First-principles data

* MoVS4 (molybdenum vanadium sulfide) in No. 51, 2D slab, 2-layer-thick film: PBE+D3(BJ) density of states within about 0.2 eV of the Fermi level 0.542 states/eV per atom
* epsilon-Au3In (100), 7.1-Å-thick slab: DFT-PBEsol surface energy 0.88 J/m²
* TiTaGe2 in Amm2: DFT (LDA) formation energy -0.37 eV per atom
* ZnSiPAs in No. 160, Li_Zn, 1 out of 7: rev-vdW-DF2 density of states within about 0.4 eV of the Fermi level 0.271 states/eV per atom
* Na5LiC6 in Imm2, (010) surface, 12.1 Å film: r2SCAN+D3(BJ)-ATM electron affinity 1.17 eV
* chalcopyrite silver gallium selenide (110), 6.3-Å-thick slab: HSE06@PBE calculated band gap 2.22 eV; vs measured: bulk AgGaSe2 (I-42d): band gap = 1.76 eV (powder, room-temperature reflectance)
* ordered Zr0.5Ti0.5Si, slab model of the (100) surface, ≈7-Å-thick layer with the outermost Ti substituted by Ta, indices in the ordered crystal's lattice basis: DFT-PBEsol mean distance to the nearest neighbour 2.497 Å, height between the outermost atoms 5.803 Å, distance from a replaced site to the nearest atom of the rest of the film 2.483 Å
* ZnCdGaAl3O8 in No. 160, Va_Al^{×}, 28 atoms per supercell: DFT (r2SCAN) calculated widest gap near the Fermi level 2.640 eV, calculated gap between filled and empty levels 0.000 eV
* alpha-tungsten disilicide, with -0.5% equibiaxial strain applied parallel to (001): DFT-PBEsol lattice constant a 3.188 Å, lattice constant c 7.832 Å; vs measured: unstrained WSi2 (tetragonal, I4/mmm): a = 3.211 Å
* alpha-thallium (0001), 8.3-Å-thick slab: DFT (r2SCAN) density of states within about 0.2 eV of the Fermi level 0.784 states/eV per atom
* ZnWO4 (zinc tungstate) in No. 13: HSE06@PBE calculated smallest direct gap 4.768 eV
* ordered GaAs0.875Sb0.125 in No. 8, Pb_Ga (site 4 of 8), 1 out of 24: DFT-PBEsol substitution energy 1.44 eV
* Ba3HfTi2O9 (barium hafnium titanium oxide) in No. 35: HSE06+D3(BJ)-ATM calculated widest gap near the Fermi level 3.792 eV, calculated gap between filled and empty levels 3.792 eV
* BaMn2As2 (barium manganese arsenide) in No. 139, (101) slab, 3.7-Å-thick slab: DFT-PBE (remark: not the ground state) density of states within about 0.2 eV of the Fermi level 0.778 states/eV per atom, spin polarisation near the Fermi level -17.49 %, largest spin moment on one atom 3.021 μB
* TiSnSi2O8 in No. 6: DFT-PBEsol (remark: doubtful: it includes the strain energy of another functional's geometry) formation energy -2.43 eV per atom
* Zr2AlN MAX phase (10-10), 14.1-Å-thick slab: PET-OMat-S (machine-learned potential) surface energy 1.97 J/m²
* C54 titanium disilicide in No. 70: optB86b-vdW density of states within about 0.2 eV of the Fermi level 0.365 states/eV per atom
* Ruddlesden–Popper Ba3Zr2O7, F_O (site 3 of 3), 1 out of 14: DFT (r2SCAN) lattice constant a 4.210 Å, lattice constant c 21.92 Å, mean distance from the doped site to its nearest neighbour 2.339 Å, change in volume per atom 0.540 %
* VNbC2 (vanadium niobium carbide) in No. 187: DFT-PBE density of states within about 0.4 eV of the Fermi level 0.742 states/eV per atom, spin polarisation near the Fermi level 3.37 %, largest spin moment on one atom 0.574 μB
* TiSn3S8 (titanium tin sulfide) in No. 166, Bi_Sn, 1 out of 6: hybrid DFT (HSE06) (remark: doubtful) calculated widest gap near the Fermi level 0.640 eV, net spin moment of the cell 0.000 μB, largest spin moment on one atom 0.000 μB
* La8O8TeSSe2 in No. 12: SevenNet-0 (machine-learned potential) volume 21.2 Å³ per atom
* TaWN2 (tantalum tungsten nitride) in No. 187, (11-20) slab, 5.8-Å-thick slab: DFT (r2SCAN) (remark: doubtful: it includes the strain energy of another functional's geometry) surface energy 2.41 J/m²
* HfSiC2 (11-20) in No. 156, 10.1-Å-thick slab: PW91 electron affinity 2.49 eV
* SiO2 in C2221, (110) surface, 8.8 Å film: SCAN ionization energy 7.34 eV; vs measured: SiO2 (amorphous): ionisation energy = 9.4 eV